Computed values

We ran r²SCAN+rVV10 on half-Heusler SnPtTh and found that its volume is 25.9 Å³/atom.

In the lab, ZnKP (P63/mmc) shows a volume of 24.48 Å³/atom (diffraction). When ZnKP (P-6m2) is calculated with r2SCAN, the volume is 24.3 Å³/atom.